First-principles data

compound	space group	system	functional	computed E_gap [eV]	experiment
orthorhombic BeCd2PbSe4	Pmm2, No. 25	-	LDA	0.6	-
In2AlNSb2	Imm2	-	PBEsol	0.0	-
orthorhombic MgZn4SeTe4	Imm2, No. 44	[001] axis strained uniaxially by +2.4%	HSEsol	1.9	-
InGaS2	P-6m2	-	PBE	1.0	-
Hf3Zr2CN4	Immm	-	vdW-DF-C09	0.0	-
rhombohedral perovskite KNbO3	-	[11-20] axis strained uniaxially by +1%	GW (G0W0@PBE)	3.7	-
tetragonal KMgBi	P4/nmm, No. 129	+2.25% [100]/[001] shear strain	r²SCAN0	1.9	unstrained KMgBi (P4/nmm): band gap 0.02 eV (single crystal, 5.2 K, scanning tunnelling spectroscopy)
K2BaGeO4	I-4	at 12 GPa	GLLB-SC	6.9	-
monoclinic In4AlSbPAs5	Cm, No. 8	-	HSE06@PBE	0.4	-
monoclinic Ti7NiSi8	Cm, No. 8	-	rVV10	0.0	-
In2SbAlAs4	P3m1	-	HSE06	0.0	-
hexagonal MgNi4PbSi2	P-6m2, No. 187	-	PBEsol	0.0	-
orthorhombic IrWO5	Amm2, No. 38	(001) in-plane biaxial strain of +1.6%, no out-of-plane cell relaxation	rSCAN	0.0	-
GeSi3O8	C2/m	-1% uniaxial strain along [001]	HSE06@PBE	6.3	-
Ge2SSe	-	atomically thin sheet, under an in-plane biaxial strain of +1.2%	PBEsol	1.4	-
Cs2SnI6	Fm-3m	+2% uniaxial strain along [111]	PBE	0.3	-
Al4Br7	R-3m	-	PBEsol	2.2	-
La2ScAlO6	P4/mmm	at 3 GPa	AM05	2.9	-
orthorhombic TiSiO4	Cmmm, No. 65	-	GW (G0W0@PBE)	2.8	-
TaSnS4	-	sheet	PW91	0.0	-
monoclinic In4P3As	Cm, No. 8	(001) in-plane biaxial strain of +1.5%, no out-of-plane cell relaxation	PBEsol	0.2	-
WS3	Pm-3m	+3% biaxial strain in the (001) plane	HSE06	0.0	-
rhombohedral YScAl2As4	R-3m, No. 166	-	PBEsol	0.0	-
delta-MoN	P6_3mc, No. 186	[0001] axis strained uniaxially by +3%	PBE	0.0	unstrained MoN (P63mc): band gap 0 eV (a metal, no gap)
rhombohedral BeCd3S3Se	R3m, No. 160	in the unit cell of BeZn3S3Se	RPBE	1.4	-
monoclinic Ge3SiO8	P2, No. 3	biaxially strained by -0.5% in the (001) plane	PBE	2.2	-
monoclinic Y2HfZrO7	Cm, No. 8	-	HSE06	6.0	-
monoclinic MnSnTa2O8	C2/m, No. 12	-	r2SCAN	1.6	-
CuPt-type InGaP2	-	biaxially strained by +0.75% in the (0001) plane	HSE06@PBE	1.2	unstrained Ga0.5In0.5P (CuPt-ordered, R3m): band gap 1.85 eV (298 K, ordered alloy, smallest gap observed)
tetragonal RbInTe2	I4/mcm, No. 140	-	HSE06@PBE	1.7	-
zinc-blende ZnS	F-43m, No. 216	at a pressure of 1.5 GPa	HSE06@PBE	3.2	ZnS (zincblende, F-43m) at ambient pressure: band gap 3.7 eV (300 K)
K3TaO8	I-42m	-1.6% biaxial strain in the (001) plane	PBEsol	3.1	-